We ran r²SCAN on Al8SiCN4S2 (Amm2, orthorhombic) and found that its volume per atom is 14 Å3/atom.
Experiment gives KSrCO3F (P-6m2) a volume of 16.07 Å³/atom (293 K, diffraction). When KSrCO3F (P-6m2) is calculated with PET-OMAD-S (machine-learned potential), the volume per atom is 16 Å3/atom.